Calculated properties

Compound & Symmetry & System & Functional & Remark & Result & measured \\
\hline
Ca3ZnO4 & Pm & - & BLYP & - & energy of formation -2.78 eV/atom & - \\
orthorhombic IrGa2 & Immm, No. 71 & - & HSE06 & - & bulk modulus 193 GPa & - \\
tetragonal Na2GeN2 & I4/mmm, No. 139 & (100) in-plane biaxial strain of +1.5% & HSEsol & - & volume 16.4 Å³/atom & - \\
cubic Cs2NaAlH6 & Fm-3m, No. 225 & - & r2SCAN+D3(BJ) & - & lowest optical phonon at the zone centre (negative if imaginary) 83.17 cm⁻¹; mean electronic relative permittivity 3.455; long-wavelength refractive index (mean over directions) 1.859; birefringence (extraordinary less ordinary index) 0.000 & - \\
monoclinic Sn3TeSeI2 & Cm, No. 8 & - & AM05 & doubtful: it includes the strain energy of another functional's geometry & energy of formation -0.43 eV/atom & - \\
SrZrSO6 & P312 & - & r2SCAN & - & static permittivity 17.1 & - \\
hexagonal FeIn & P6/mmm, No. 191 & - & r2SCAN & - & density of states within about 0.2 eV of the Fermi level 0.541 states/eV per atom; spin polarisation near the Fermi level -40.36 %; largest spin moment on one atom 2.651 μB & - \\
MgZnTe2 & P-4m2 & - & LDA & - & volume 29.4 Å³/atom & - \\
orthorhombic Al4NP2As & Pmm2, No. 25 & - & HLE17 & - & theoretical band gap 1.48 eV & - \\
orthorhombic MnTe & Cmc21, No. 36 & +1.6% [100] uniaxial strain & PBEsol & - & volume 29.1 Å³/atom & unstrained MnTe (P63/mmc): volume 25.25 Å³/atom (diffraction) \\
orthorhombic ZrSc2Pt3Pd3In3 & Imm2, No. 44 & - & HSE06 & - & volume 17.6 Å³/atom & - \\
tetragonal ordered Ta0.5Nb1.5Se & P4mm, No. 99 & (001) in-plane biaxial strain of +3% & r2SCAN+D3(BJ) & without LO-TO splitting & top optical phonon 260 cm-1 & - \\